Computed values

Q: What does r²SCAN give for NbSrF7 (P2_1/m)?
A: The isochoric specific heat at 298 K is 0.591 J/(g K).

Task: estimate the HSE result for AlGaAg2O4 (P-3m1).
Answer: electronic permittivity 4.98, refractive index 2.23, birefringence 0.088, reflectance below the gap 0.145 and electronic polarisability 12.5 Å³ per formula unit

Task: estimate the r2SCAN+U result for SrMoF5 (C2/c).
Answer: mean on site force constant (Sr) 131 N/m, mean on site force constant (Mo) 439 N/m and mean on site force constant (F) 110 N/m

Task: estimate the r2SCAN+U result for TiMnCaSrO6 (P2_1).
Answer: spontaneous polarisation 4.2 μC/cm², switching barrier upper bound 1.3 meV/atom, polar well depth upper bound 0.3 meV/atom, ideal switching field upper bound 18.2 MV/cm and non-polar reference's energy above the crystal 0.3 meV/atom

Task: estimate the r2SCAN+rVV10 result for Sb2OSe2 (C2/m).
Answer: formation energy -0.67 eV/atom

Q: What does r²SCAN give for FeB (Cmcm)?
A: The site moments (Fe) is 1.99 μB and the site moments (B) is -0.05 μB.
In experiments on FeB (Pnma), the ordered moment is 1.1 μB (for Fe, 4 K, magnetisation).

Q: What does r²SCAN give for Ti7SiN8 (Fm-3m) (at 600 K)?
A: The frequency below which heat is carried (50%) is 95 cm-1 and the frequency below which heat is carried (90%) is 175 cm-1.

Q: What does r²SCAN give for Mo2BC (Cmcm) (remark: without LO-TO splitting)?
A: The highest zone-center phonon frequency is 763 cm-1.